How well do first-principles methods describe B2 NiGa (Pm-3m)?

Volume: expt.: 12.09 Å³/atom (diffraction); 12.02 Å³/atom (diffraction) | calculated: AM05 11.83 Å³/atom; DFT-HSE06 11.99 Å³/atom; r²SCAN+rVV10 11.8 Å³/atom; RPBE 12.77 Å³/atom; r²SCANh 11.81 Å³/atom; DFT-PBE 12.44 Å³/atom; PW91 12.44 Å³/atom; MACE-MPA-0 (machine-learned potential) 12.42 Å³/atom; vdW-DF2 13.76 Å³/atom; DFT-r2SCAN 11.92 Å³/atom; DFT-PBEsol 11.86 Å³/atom; PBE0 11.97 Å³/atom; optB88-vdW 12.42 Å³/atom; HSE06+D3 11.46 Å³/atom
Melting point: expt.: 1220 °C, or 1493 K (B2, congruent, maximum lies off equiatomic composition) | calculated: DFT-r2SCAN 1285 K
Thermal expansion at 300 K: expt.: 15.7 10⁻⁶/K (293 K, provisional recommended values) | calculated: PET-OMAD-S (machine-learned potential) 21.54 10⁻⁶/K; DFT-r2SCAN 17.4 10⁻⁶/K; PBEsol, quasi-harmonic to first order 17.5 10⁻⁶/K; DFT-PBEsol 16.77 10⁻⁶/K